First-principles data

When alpha-Sn (space group Fd-3m) is calculated with PBE+D3, the elastic stiffness c33 is 58.9 GPa, the elastic stiffness c44 is 27.6 GPa and the elastic stiffness c66 is 27.6 GPa. Measurements on Sn (Fd-3m) find a C44 of 36.2 GPa (gray tin, 300 K).
We ran BLYP on Cd12Ge17B8O58 (space group P-4, No. 81) and found that its E_f is -1.67 eV per atom.
When L12 Zr3Al is calculated with MS2, the B0 is 103 GPa.
When alpha-SnS (space group Pnma) is calculated with BLYP, the ε(0) is 12.8. In the lab, it shows a static permittivity of 32 (orthorhombic, distorted NaCl).
We ran DFT-PBE on europium iron garnet (Eu3Fe5O12) and found that its E_f is -1.95 eV per atom.
We ran DFT-PBEsol on YB6 (space group Pm-3m, No. 221) and found that its E_f is -0.40 eV per atom.
We ran DFT (LDA) on CrBr3 (space group R-3) and found that its a-axis length is 6.181 Å and its c is 17.649 Å. Experimentally, it has a = 6.302, c = 18.332 Å (rhombohedral BiI3 type, 300 K, hexagonal setting, powder diffraction).
When zero-dimensional perovskite Cs4PbBr6 (space group R-3c) is calculated with DFT-HSE06, the theoretical VBM–CBM gap is 4.77 eV. In the lab, it shows an optical gap of 3.6 eV (powder, 295 K, diffuse reflectance).
We ran revPBE+D3 on chalcostibite CuSbS2 (space group Pnma) (remark: of the electrons alone, at long wavelengths) and found that its real part of the refractive index is 3.87 and its n_max − n_min is 0.174.
We ran rVV10 on tellurobismuthite (Bi2Te3) and found that its E_f is -0.21 eV per atom. As measured, it has a formation enthalpy of -18.7 kcal/mol, or -0.162 eV/atom (rhombohedral, 298 K).
We ran PBE+D3 on Y2Fe14B (space group P42/mnm) and found that its a-axis length is 8.625 Å and its c is 11.779 Å. In the lab, it shows a = 8.75, c = 12.04 Å (tetragonal, X-ray diffraction).
When LiGaS2 (space group Pna21) (on the r2SCAN structure) is calculated with G0W0 from HSE06, the theoretical smallest direct gap is 5.11 eV. In experiments on LiGaS2 (Pna21), the band gap is 4.15 eV (orthorhombic Pna21, single crystal, optical absorption).
We ran rev-vdW-DF2 on IrSe2 (space group Pnma, No. 62) and found that its theoretical VBM–CBM gap is 0.00 eV. When it is measured, the optical gap is 1.0 eV (orthorhombic, polycrystal, p-type, approximate value).
When KEuPSe4 (space group P21/m, No. 11) is calculated with optB88-vdW, the mean atomic volume is 28.9 A^3/atom. In experiments on it, the volume is 29.30 Å³/atom (173 K, diffraction).
When Ca2N (space group R-3m, No. 166) is calculated with vdW-DF3-opt2, the B0 is 37 GPa. As measured, Ca2N (R-3m) has a bulk modulus of 45 GPa (synchrotron powder XRD in a diamond-anvil cell at room temperature).
We ran DFT (LDA) on ferroelectric LiNbO3 and found that its high-frequency relative permittivity is 5.56. Experimentally, it has an electronic permittivity of 4.5 (single crystal, at 1060 nm, square of refractive index at 1.06 um).
When B1 CaTe (lattice parameters and atomic positions from r2SCAN+rVV10) is calculated with QSGW, the theoretical smallest direct gap is 4.49 eV.
When Li2In2GeSe6 (space group Cc, No. 9) is calculated with r²SCAN+D3, the theoretical smallest direct gap is 1.65 eV. In experiments on Li2In2GeSe6 (Cc), the band gap is 2.3 eV.
When haydeeite (Cu3Mg(OH)6Cl2) is calculated with DFT (LDA), the E_f is -1.28 eV per atom.
When CaC2 (space group I4/mmm, No. 139) is calculated with r²SCAN-L, the a-axis length is 3.842 Å and the c is 6.358 Å. In experiments on it, a = 3.87, c = 6.37 Å (C11 tetragonal).
We ran r²SCAN+D3 on spinel CuRh2S4 (space group Fd-3m, No. 227) and found that its a-axis length is 9.753 Å. In the lab, it shows a = 9.72 Å (spinel).
When Mn3O4 (space group I41/amd, No. 141) is calculated with HSE06+D3 (remark: D3 may have made this false), the spin magnetic moment μS on the manganese atom is 4.03 Bohr magnetons. In experiments on it, the ordered moment is 3.17 μB (hausmannite, for Mn, 29 K, octahedral B' site).
We ran B3LYP on NaOsO3 (space group Pnma) and found that its elastic stiffness c33 is 275 GPa, its elastic stiffness c44 is 76.1 GPa and its elastic stiffness c66 is 79.2 GPa.
We ran r²SCAN0 on magnesite (MgCO3) (space group R-3c, No. 167) and found that its B0 is 123 GPa. Measurements on it find a bulk modulus of 112.34 GPa (magnesite, 298 K).
When Ba2InSbSe5 (space group Cmc21, No. 36) is calculated with r²SCANh, the theoretical smallest direct gap is 2.15 eV.
When zinc-blende HgSe is calculated with MACE-MPA-0 (a learned potential that was trained on PBE), at its own relaxed structure and not DFT's, the mean atomic volume is 31.1 A^3/atom. As measured, it has a volume of 28.15 Å³/atom (diffraction).
When Ni3B (space group Pnma, No. 62) is calculated with BEEF-vdW, the a-axis length is 5.212 Å, the b is 6.675 Å and the c is 4.419 Å. In the lab, it shows a = 5.222, b = 6.617, c = 4.392 Å (polycrystal, 293 K, Guinier powder X-ray diffraction, on the paper's own axes).
We ran revPBE+D3 on griceite (LiF) and found that its a-axis length is 4.003 Å. Measurements on it find a = 4.02 Å (sodium chloride structure, 298 K).
When Mn3Sn (space group P63/mmc, No. 194) is calculated with B3LYP, the a-axis length is 6.009 Å and the c is 4.788 Å. When it is measured, a = 5.676, c = 4.531 Å (Powder XRD of crushed crystals).
When Ba2CoWO6 (space group Fm-3m, No. 225) is calculated with PBE+U, the high-frequency relative permittivity is 5.07.
When C40 TaSi2 (space group P6422, No. 181) is calculated with vdW-DF2, the E_f is -0.05 eV per atom. Experiment gives it a formation enthalpy of -119.2 kJ/mol (298 K).
We ran PBE+D3 on orthorhombic BaZn2As2 and found that its theoretical smallest direct gap is 0.26 eV.